Calculated properties

crystal & space group & system & theory & remark & result & experiment \\
\hline
BiSbSe$_{2}$Te & P2$_{1}$/m & - & HSE06+D3 & - & calculated smallest direct gap 1.041 eV & BiSbSe2Te (tetradymite solid solution, R-3m): band gap 0.3 eV (77 K, scanning tunneling spectroscopy) \\
CaPS$_{3}$ & R$\bar{3}$ & - & r²SCAN+D4 & - & m$_{h}$* (harmonic average over directions) 1.487 m_0 & - \\
Ru-Cu-Al compound Ru$_{4}$CuAl$_{5}$ & - & (110) slab, ≈9-Å-thick layer, film plane {310} in the underlying cubic frame, outermost Ru exchanged for Ir & DFT-HSE06 & - & average DOS within approximately ±0.2 eV of the Fermi level 0.246 states/eV per atom & - \\
Ge5C3 & I-42m & - & DFT-HSE06 & - & calculated energy band gap 0.96 eV & - \\
CsNa$_{2}$H$_{2}$F & Immm & - & MS1 & doubtful: it includes the strain energy of another functional's geometry & heat of formation -1.08 eV atom⁻¹ & - \\
Ti5Co3 & P4/mmm & W substituting for Ti (site 1 of 3), 1 in 20 & DFT-PBEsol & - & length of lattice vector a 2.964 Å; cell parameter along the c axis 12.32 Å; average of the 8 shortest interatomic distances from the doping site 2.526 Å; per-atom volume change ΔV/V$_{0}$ 0.337 % & - \\
Sc2MnAlC & C2/m & - & PBEsol+DMFT & - & calculated energy band gap 0.00 eV & - \\
La$_{4}$HfZrRu$_{2}$As$_{4}$O$_{4}$ & I$\bar{4}$2m & - & DFT-r2SCAN & - & average DOS within approximately ±0.4 eV of the Fermi level 0.263 states/eV per atom; excess enthalpy over a mechanical mixture of P$\bar{4}$m2 La$_{2}$ZrRuAs$_{2}$O$_{2}$ and P$\bar{4}$m2 La$_{2}$HfRuAs$_{2}$O$_{2}$ -0.127 meV atom⁻¹ & - \\
Ta-Mo-Ir compound TaMoIr$_{2}$ & P4/mmm & Ir-site Mn (Mn$_{Ir}$), 1 of 16 replaced & MACE-MPA-0 (machine-learned potential) & - & substitution energy 1.14 eV & - \\
barium gold tin sulfide (BaAu$_{2}$SnS$_{4}$) & I222 & (010) surface plane, t$_{film}$ = 3.8 Å & r²SCAN+SOC & - & CBM depth below vacuum 3.70 eV & - \\
SrBi2TiO6 & R3 & - & r²SCAN+D3(BJ) & - & mean electronic dielectric constant ε$_{∞}$ 5.660; long-wavelength refractive index n$_{∞}$ averaged over polarisation directions 2.379 & - \\
hafnium titanium nickel silicide (HfTiNi$_{2}$Si$_{2}$) & P$\bar{4}$m2 & - & MACE-MPA-0 (machine-learned potential) & - & excess enthalpy over a mechanical mixture of F$\bar{4}$3m TiNiSi and F$\bar{4}$3m HfNiSi 3.035 meV atom⁻¹ & - \\
HfZrS2Se2 & Pm & sheet, 2 layers & r²SCAN+D3(BJ) & - & average nearest-neighbor distance ⟨d$_{NN}$⟩ 2.589 Å; vertical distance between the top and bottom atoms 9.071 Å; mean layer spacing 6.048 Å & - \\
LaYTe2O2 & Aea2 & - & SevenNet-0 (machine-learned potential) & - & K$_{0}$ 85 GPa & - \\
Hg$_{2}$Zn$_{2}$OF$_{6}$ & Fd$\bar{3}$m & neutral Zn vacancy (V$_{Zn}$), 44-atom supercell & DFT-PBEsol & doubtful: the moment doesn't fit the electron count, so bands are partly filled on this k-mesh & total spin magnetic moment of the cell 1.7 μ_B; max. atomic spin moment m$_{s}$ 0.300 μ_B & - \\
HfTiSi$_{2}$O$_{8}$ & P3 & neutral Si vacancy (V$_{Si}$) (site 2 of 2), pure-element reservoirs, 36-atom supercell & SevenNet-0 (machine-learned potential) & - & defect formation enthalpy ΔH$_{f}$ 13.77 eV & - \\
BaH$_{4}$O$_{2}$Br$_{2}$ & C2/c & O-site S (S$_{O}$), 1 of 16 replaced & DFT (LDA) & doubtful: it includes the strain energy of another functional's geometry & substitution energy 3.69 eV & - \\
V-Pd compound VPd$_{5}$ & Cmmm & (010) surface plane, t$_{film}$ = 22.8 Å & DFT-r2SCAN & - & electron work function 4.75 eV & - \\
MgCd$_{4}$S$_{2}$Se$_{3}$ & Cm & S-site Cl (Cl$_{S}$) (next to 4 Cd), 1 of 6 replaced & r²SCAN+D4 & doubtful & substitution energy 0.75 eV & - \\
YIr2Si2 & Cmme & Ta substituting for Y, 1 in 6 & DFT-r2SCAN & - & substitution energy 3.14 eV & - \\
lithium manganese fluoride (LiMnF$_{4}$) & P2$_{1}$/c & (010) surface plane, t$_{film}$ = 4.6 Å & DFT-PBEsol & - & VBM depth below vacuum 7.15 eV & - \\
hafnium niobium carbide (Hf$_{2}$NbC$_{3}$) & P$\bar{3}$m1 & (10$\bar{1}$0) surface plane, t$_{film}$ = 11.1 Å & r²SCAN+SOC & - & average DOS within approximately ±0.2 eV of the Fermi level 0.257 states/eV per atom & - \\
Sr-Rh compound Sr$_{2}$Rh & Fm$\bar{3}$m & (111) surface plane, t$_{film}$ = 8.3 Å & DFT-PBEsol & - & surface formation energy 0.48 J m⁻² & - \\
yttrium molybdenum oxide (Y$_{6}$MoO$_{12}$) & R$\bar{3}$ & - & DFT-PBEsol & - & elastic modulus C$_{13}$ 97.07 GPa; elastic modulus C$_{33}$ 264.9 GPa; elastic modulus C$_{44}$ 75.35 GPa; ν$_{VRH}$ 0.304 & - \\